Computed values

r2SCAN run on Mn6Au2Sn (space group #123) finished: site magnetic moment (max.) = 4.18 μB, saturation magnetic polarisation J_s = 0.33 T, Fermi-level spin polarization magnitude = 15 %, energy by which FM order is favored over the best competing order = -246 meV per magnetic atom
r2SCAN run on Na4Mo5O16 (space group #139) (remark: the magnetic order is undecided) finished: site magnetic moment (max.) = 0.20 μB, saturation magnetic polarisation J_s = 0.03 T, Fermi-level spin polarization magnitude = 6 %
PBE run on LaUPt4 (space group #216) finished: site magnetic moment (max.) = 2.39 μB, saturation magnetic polarisation J_s = 0.28 T, Fermi-level spin polarization magnitude = 82 %, energy by which FM order is favored over the best competing order = 44 meV per magnetic atom
PBE run on VO2 (space group #31) finished: site magnetic moment (max.) = 0.64 μB, saturation magnetic polarisation J_s = 0.00 T, Fermi-level spin polarization magnitude = 0.0 %, energy by which FM order is favored over the best competing order = -14 meV per magnetic atom
r2SCAN run on PrNi4Cd (space group #216) (remark: 4f moments left out) finished: site magnetic moment (max.) = 0.26 μB, saturation magnetic polarisation J_s = 0.11 T, Fermi-level spin polarization magnitude = 44 %, energy by which FM order is favored over the best competing order = 9 meV per magnetic atom
r2SCAN+U run on Rb2Ni2F7 (space group #123) finished: site magnetic moment (max.) = 1.47 μB, saturation magnetic polarisation J_s = 0.22 T, Fermi-level spin polarization magnitude = 100 %, energy by which FM order is favored over the best competing order = 16 meV per magnetic atom
r2SCAN+U run on Ca2CoSiO6 (space group #14) finished: site magnetic moment (max.) = 1.05 μB, saturation magnetic polarisation J_s = 0.00 T, energy by which FM order is favored over the best competing order = -2 meV per magnetic atom
r2SCAN+rVV10 run on Fe(OH)2 (space group Cc) finished: site magnetic moment (max.) = 3.35 μB, saturation magnetic polarisation J_s = 0.00 T, energy by which FM order is favored over the best competing order = -3 meV per magnetic atom; vs measured: Fe(OH)2 (P-3m1): ordered moment = 3.5 μB (for Fe, 10 K, neutron powder diffraction)
r2SCAN+U run on A-site-ordered perovskite YMn3Al4O12 finished: site magnetic moment (max.) = 3.37 μB, saturation magnetic polarisation J_s = 0.00 T, energy by which FM order is favored over the best competing order = -12 meV per magnetic atom
r2SCAN run on NaCo4S5 (space group #166) finished: site magnetic moment (max.) = 2.06 μB, saturation magnetic polarisation J_s = 0.00 T, Fermi-level spin polarization magnitude = 0.0 %
r2SCAN+rVV10 run on Sr2CoO2Cl2 (space group I4/mmm) finished: site magnetic moment (max.) = 2.39 μB, saturation magnetic polarisation J_s = 0.00 T, energy by which FM order is favored over the best competing order = -113 meV per magnetic atom
r2SCAN+U run on Zn2FeO3 (space group P21) finished: site magnetic moment (max.) = 3.30 μB, saturation magnetic polarisation J_s = 0.00 T, energy by which FM order is favored over the best competing order = -48 meV per magnetic atom
r2SCAN+U run on BiCoF6 (space group #2) finished: site magnetic moment (max.) = 3.15 μB, saturation magnetic polarisation J_s = 0.00 T, energy by which FM order is favored over the best competing order = -7 meV per magnetic atom
r2SCAN+U+rVV10 run on Cs4Ni3PdCl12 (space group Im-3m) finished: site magnetic moment (max.) = 1.63 μB, saturation magnetic polarisation J_s = 0.00 T
r2SCAN+U run on Sr2FeSnO5 (space group #46) finished: site magnetic moment (max.) = 3.29 μB, saturation magnetic polarisation J_s = 0.00 T, energy by which FM order is favored over the best competing order = -18.2 meV per magnetic atom
r2SCAN+rVV10 run on FeIn2O5H (space group #164) finished: site magnetic moment (max.) = 3.67 μB, saturation magnetic polarisation J_s = 0.00 T, energy by which FM order is favored over the best competing order = -283 meV per magnetic atom
r2SCAN+U run on CoNbF6 (space group P-1) (remark: the magnetic order is undecided) finished: site magnetic moment (max.) = 2.63 μB, saturation magnetic polarisation J_s = 0.21 T, energy by which FM order is favored over the best competing order = 0.0 meV per magnetic atom
r2SCAN run on Ra2CuWO6 (space group I4/mmm) finished: site magnetic moment (max.) = 0.67 μB, saturation magnetic polarisation J_s = 0.00 T, energy by which FM order is favored over the best competing order = -36 meV per magnetic atom
r2SCAN run on BaPuF6 (space group C2) (remark: the magnetic order is undecided) finished: site magnetic moment (max.) = 3.56 μB, saturation magnetic polarisation J_s = 0.41 T
r2SCAN run on CrVO4 (space group I41md) finished: site magnetic moment (max.) = 2.21 μB, saturation magnetic polarisation J_s = 0.60 T, energy by which FM order is favored over the best competing order = 14 meV per magnetic atom; vs measured: CrVO4 (Cmcm): ordered moment = 2.1 μB (for Cr, 4.2 K)
r2SCAN run on La2MgRu3 (space group #194) (remark: the magnetic order is undecided) finished: site magnetic moment (max.) = 0.85 μB, saturation magnetic polarisation J_s = 0.00 T, Fermi-level spin polarization magnitude = 0.0 %, energy by which FM order is favored over the best competing order = -3 meV per magnetic atom
r2SCAN run on PtRh2O4 (space group #12) finished: site magnetic moment (max.) = 0.32 μB, saturation magnetic polarisation J_s = 0.00 T, Fermi-level spin polarization magnitude = 0.0 %, energy by which FM order is favored over the best competing order = -15 meV per magnetic atom
r2SCAN+rVV10 run on CaMn2P2 (space group P-3m1) finished: site magnetic moment (max.) = 3.82 μB, saturation magnetic polarisation J_s = 0.00 T, energy by which FM order is favored over the best competing order = -412.5 meV per magnetic atom; vs measured: ordered moment = 4.2 μB (for Mn, give or take 0.5, at a low temperature, by neutron diffraction, on a single crystal)
r2SCAN run on LaNi2Pt3 (space group #191) (remark: the magnetic order is undecided) finished: site magnetic moment (max.) = 0.39 μB, saturation magnetic polarisation J_s = 0.00 T, Fermi-level spin polarization magnitude = 0.0 %, energy by which FM order is favored over the best competing order = -2 meV per magnetic atom